First-principles data

r2SCAN+rVV10 predicts that Ruddlesden–Popper K₂SrTa₂O₇ has a volume per atom of 14.2 Å³ per atom. In the lab, it shows a volume of 14.42 Å³/atom (diffraction).
DFT-PBE predicts that SrYbSn (Pnma) has a formation energy from the elements of -0.63 eV/atom.
DFT-PBE predicts that BeCrBO4 (C2/m) has a rigidity modulus of 139.6 GPa and an elastic modulus of 344 GPa.
PBE+U predicts that CrO(OH) (P213) has a largest atomic magnetic moment of 2.54 μ_B, a magnetisation μ_0M of 1.13 T and an energy gain of the FM state over the most stable alternative spin configuration of 16 meV per magnetic atom.